DFT results

At the PET-OMat-S (machine-learned potential) level, AuCu7In4 [P-3m1, No. 164] shows an elastic stiffness coefficient c11 of 140.7 GPa, an elastic stiffness coefficient c12 of 95.05 GPa, an elastic stiffness coefficient c13 of 74.40 GPa, an elastic stiffness coefficient c33 of 127.6 GPa and an elastic stiffness coefficient c44 of 2.01 GPa.
At the PBEsol level, MoVN2 [P4/mmm, No. 123] (at 20 gigapascals) (remark: doubtful) shows a near-Fermi-level density of states (DOS, window half-width ≈ 0.2 eV) of 0.686 states/eV per atom.
At the revPBE+D3(BJ) level, Sn2CSi5 [Cmm2] (-1.5% uniaxial strain along [010]) shows a mean atomic volume of 19.6 Å^3/atom.
According to PBE, NbP (niobium phosphide) [P-6m2, No. 187] (remark: doubtful) has a near-Fermi-level density of states (DOS, window half-width ≈ 0.2 eV) of 0.259 states/eV per atom.
According to MACE-MPA-0 (machine-learned potential), PtNi7Ge2Si6 [Pm, No. 6] has a B_0 of 158 GPa.
According to HSE06, a sheet of PbO has an E_vac − E_CBM of 2.04 eV.
According to PBE, SnCdSSe [R3m, No. 160] has a mean atomic volume of 24.2 Å^3/atom.
At the r2SCAN level, PtWSe4 [P2/m, No. 10] (at 4 gigapascals) shows a near-Fermi-level density of states (DOS, window half-width ≈ 0.2 eV) of 0.508 states/eV per atom.
At the r2SCAN level, SnSi11 [C2] (on the lattice of GeSi11) shows a hole eff. mass (directional harmonic avg.) of 0.216 m₀.
According to LDA, InB2N3 [P3m1, No. 156] (remark: doubtful: it includes the strain energy of another functional's geometry) has a heat of formation of -0.27 eV per atom.
At the r2SCAN level, Tl2MnC2O6 [R-3, No. 148] shows a total magnetic moment per atom of 0.00 μB/atom.
According to PBE, VSi [Amm2] (+1% uniaxial strain along [001]) has a mean atomic volume of 13.3 Å^3/atom.
When MoGe2 (phase not stated) is measured, the band gap is 0 eV (metallic, no gap). At the RPBE level, C11b molybdenum digermanide shows a calculated band-gap energy of 0.00 eV.
According to HSE06, ScBiO3 [R3c, No. 161] has a calculated band-gap energy of 4.22 eV.
According to PBE, Ti2GaAl [P4/mmm] (+4.5% uniaxial strain along [110]) has an average transverse strain of -1.288 %.
In the lab, unstrained LiLa2RuO6 (P21/c) shows an ordered moment of 2.2 μB (powder, for Ru, neutron diffraction). According to PBE, LiLa2RuO6 [P21/c, No. 14] (ε_biax = -2.25% in the (010) plane, all other strains zero) has a highest spin moment of any atom of 1.445 μ_B, an E_strain of 11.56 meV per atom and an average in-plane stress (tensile positive) of -6.734 GPa.